With HSE06 hybrid DFT, we obtain for the (101) surface plane of tetragonal ThAsS in P4/nmm (14.3-Å-thick slab) a theoretical E_gap of 0.00 eV. Calculations on the Cd(Li) defect in cubic Li2CaGe in Fm-3m (1-in-32 replacement) with DFT (PBEsol) yield a substitution energy of 0.95 eV. Calculations on the Ag(Au) defect (site 1 of 4) in trigonal Au4In3Sn3 in P3m1 (1-in-12 replacement) with r2SCAN meta-GGA yield a substitution energy of 0.64 eV. With BEEF-vdW, we obtain for the (001) surface of WNiSi in Pnma (13.9 Å film) a WF of 4.71 eV. Calculations on monoclinic Ca2ZrSnP4 in P2/m with HSE06 hybrid DFT yield a theoretical E_gap of 0.00 eV. With PET-OMAD-S (machine-learned potential), we obtain for In substituting for Al in ZrNbAlC in P63mc (1 in 8) a substitution energy of 0.11 eV. Calculations on Nb substituting for Au in purple plague (AuAl2) in Fm-3m (1 in 8) with r2SCAN meta-GGA yield a substitution energy of 3.31 eV. Calculations on a neutral Al-on-Ti antisite (6-fold site) in Hf2Ti3Al2C3 in R-3m (40-atom cell, from the pure elements) with PET-OMat-S (machine-learned potential) yield a ΔEf of 3.06 eV. With r2SCAN meta-GGA, we obtain for trigonal Ta15ScNb14C15 in P31m a density of states within about 0.4 eV of the Fermi energy of 0.353 states/eV per atom. With HSE06 hybrid DFT, we obtain for the Au(Ni) defect (16-fold site) in cubic NbNi5 in F-43m (5% Au doping) a density of states within about 0.4 eV of the Fermi energy of 0.464 states/eV per atom. With HSE06 hybrid DFT, we obtain for the S(P) defect (site 2 of 6) in monoclinic GaB2P3 in Cm (1-in-12 replacement) (remark: doubtful: it includes the strain energy of another functional's geometry) a substitution energy of 1.54 eV. With optB88-vdW, we obtain for the neutral V(Ta) defect (14-fold site) in a sheet of Ta2Se (Se-rich limit, 54-atom supercell) (remark: doubtful: it includes the strain energy of another functional's geometry) a ΔEf of 2.43 eV. Calculations on tetragonal MgY2CoC in P4/mmm with HISS yield a stiffness matrix element C33 of 316.2 GPa, a stiffness matrix element C44 of 58.44 GPa and a Voigt-Reuss-Hill Poisson ratio ν_VRH of 0.266. Calculations on Sr3Cu2Ge3 in Cmcm with WC (remark: doubtful: it includes the strain energy of another functional's geometry) yield an E_f of -0.47 eV atom⁻¹. Calculations on a neutral Zr vacancy (3-fold site) in Zr4GaN3 in P63/mmc (48-atom cell) with DFT (PBEsol) yield a density of states within about 0.4 eV of the Fermi energy of 0.316 states/eV per atom. With PET-MAD-S 1.6 (machine-learned potential), we obtain for monoclinic W4TeS7 in Pm (remark: doubtful: it includes the strain energy of another functional's geometry) an E_f of -0.72 eV atom⁻¹. With SevenNet-l3i5 (machine-learned potential), we obtain for trigonal SrPb2Te3 in P-3m1 an average volume per atom of 36.7 Å^3/atom. Calculations on the (101) surface plane of tetragonal PtAl4Ge in P4/mmm (10.3-Å-thick slab) with HISS+SOC (remark: doubtful) yield a WF of 4.00 eV. Calculations on YZr3Cu2 in P4mm with r2SCAN meta-GGA yield an average volume per atom of 20.4 Å^3/atom. With r²SCAN+SOC, we obtain for the (100) surface plane of tetragonal BaIrRhB2 in I-4m2 (5.8-Å-thick slab) a WF of 3.75 eV. Calculations on orthorhombic Mg2YNi in Cmcm with r²SCAN+rVV10 yield a theoretical E_gap of 0.00 eV. With DFT (PBEsol), we obtain for the (100) surface of Pt4Pd3Sb in I4/mmm (9.9 Å film) a surface energy γ of 1.78 J m-2. Calculations on the (11-20) surface plane of hexagonal IrCo in P-6m2 (5.3-Å-thick slab) with SevenNet-0 (machine-learned potential) yield a surface energy γ of 2.67 J m-2. With RS-DDH, we obtain for the Ir(Ge) defect in kesterite-type Cu2ZnGeS4 (1-in-4 replacement) (remark: doubtful) a net magnetic moment of the simulation cell (spin only) of 1 Bohr magnetons and a maximum site-projected spin moment of 0.508 Bohr magnetons. Calculations on tetragonal Ga2AlN3 in P-4m2 with HSE06 hybrid DFT yield a theoretical largest gap near EF of 3.741 eV and a theoretical HOMO-LUMO gap of 3.741 eV. Measurements on Ga2AlN3 (alloy, P63mc) find a band gap of 4.09 eV (film, photoluminescence peak). Calculations on the neutral V(Ge) defect in trigonal Sc3ZnAl3Ge2 in P31m (supercell size: 27 atoms) with r²SCAN+SOC yield a density of states within about 0.4 eV of the Fermi energy of 0.508 states/eV per atom. With DFT-LDA, we obtain for the (001) surface plane of cubic Te in Pm-3m (13.0-Å-thick slab) a WF of 4.89 eV. As measured, Te (A8, P3121) has a work function of 4.76 eV (photoelectric). With DFT (PBEsol), we obtain for Ra2ZrO4 in I4/mmm a θD from elastic constants of 319.5 K. With r2SCAN meta-GGA, we obtain for the (10-11) surface plane of rhombohedral In2Te3 in R-3c (12.2-Å-thick slab) a theoretical minimum vertical band gap of 0.765 eV. In the lab, bulk In2Te3 (F-43m) shows a smallest direct gap of 1.14 eV (298 K). With r2SCAN meta-GGA, we obtain for the F(N) defect in rhombohedral La3ZnN in R-3c (1-in-6 replacement) a density of states within about 0.4 eV of the Fermi energy of 0.644 states/eV per atom. With DFT-LDA, we obtain for tetragonal IrAl3 in P42/mnm (remark: doubtful: it includes the strain energy of another functional's geometry) an E_f of -0.57 eV atom⁻¹. With PET-OMAD-S (machine-learned potential), we obtain for a neutral Rh vacancy (8-fold site) in Hf3Rh4In in R-3m (32-atom cell, from the pure elements) a ΔEf of 1.67 eV.